Crystal	Symmetry	Case	Functional	Remark	Volume [A^3/atom]	experiment
Mn2IrRh2PtAl2	I-4	-	SevenNet-l3i5 (machine-learned potential)	-	14	-
Ta4WSe10	R3m	-	r2SCAN+rVV10	-	22	-
H5NCl2	Imm2	-	r2SCAN+D3(BJ)	-	13	-
SrNb6O16	Amm2	-	HSE06 hybrid DFT	-	13	-
KH2OCl	Pmma	-	HSE06 hybrid DFT	-	19	-
Mg2GdPd	I4/mmm	-	HSE12s	-	21	-
Ta6O	C2/m	at 6 GPa	PET-MAD-S 1.6 (machine-learned potential)	-	16	-
CsScSSe	R3m	-	r2SCAN meta-GGA	-	28	-
MoSn2S6	P-31m	-	rev-vdW-DF2	-	22	-
hcp copper	-	-	HSE06 hybrid DFT	-	12	Cu (Fm-3m): volume 11.79 Å³/atom (293 K, diffraction)
Fe6CoNi	P-6m2	-	EAM (force field)	-	12	-
CaAl2	R-3m	-	DFT-LDA	doubtful: it relaxed to a cell whose proportions differ from the given one's by over 8%	22	CaAl2 (Fd-3m): volume 21.49 Å³/atom (diffraction)
Mg5Y3	I4/mmm	-	r2SCAN meta-GGA	-	26	-
tin(II) bromide (SnBr2)	P-3m1	-	vdW-DF-C09	-	33	-
MoGe2	Pnma	-	r2SCAN meta-GGA	-	16	volume 15.65 Å³/atom (diffraction)
Ag2SiTe3	Imm2	+1.5% uniaxial strain along [100]	PET-MAD-S 1.6 (machine-learned potential)	-	31	-
MgCdSc3Ag	I4/mmm	+2% biaxial strain parallel to (110)	PET-MAD-S 1.6 (machine-learned potential)	-	22	-
V5W2	I4/mmm	-	r2SCAN meta-GGA	-	14	-
LaAu2Cu2	I4/mmm	-	GAM	doubtful: it relaxed to a cell whose proportions differ from the given one's by over 8%	22	-
post-perovskite magnesium metagermanate	-	-1% biaxial strain parallel to (100)	rigid-ion Morse (force field)	-	9	unstrained MgGeO3 (C2/c): volume 10.88 Å³/atom (293 K, diffraction)
C6H4S4	P2_1/c	under 4.5 GPa	rVV10	-	11	C6H4S4 (P21/c) at ambient pressure: volume 13.96 Å³/atom (150 K, diffraction)
TaFe2B4	Immm	-	DFT (PBEsol)	-	8	-
sulfur (S)	C2/c	-	DFT-LDA	-	22	volume 25.31 Å³/atom (163 K, diffraction)
Hf4ZrSnN8	Amm2	-2.4% axial strain in the [010] direction	r2SCAN meta-GGA	-	12	-
TiRhCu2	I4/mmm	-3% axial strain in the [100] direction	r2SCAN meta-GGA	-	13	-
TiCrPd4	C2/m	-	MACE-MPA-0 (machine-learned potential)	not the ground state	15	-
Ta2Ir	I4/mmm	+2% axial strain in the [001] direction	MS2	-	17	-
Zr2S3Se	Fmm2	-	GFN1-xTB (tight binding)	-	19	-
Ni2AgCu6Sn3	Imm2	under 20 GPa	r2SCAN meta-GGA	-	13	-
Co3Pd4Ni	Pmm2	-1% axial strain in the [010] direction	DFT (PBEsol)	-	13	-
BaYMn4P4	P4/mmm	-	DFT-LDA	doubtful	15	-
LaGaAsBi	C222_1	under 0.5 GPa	PET-OMat-S (machine-learned potential)	-	27	-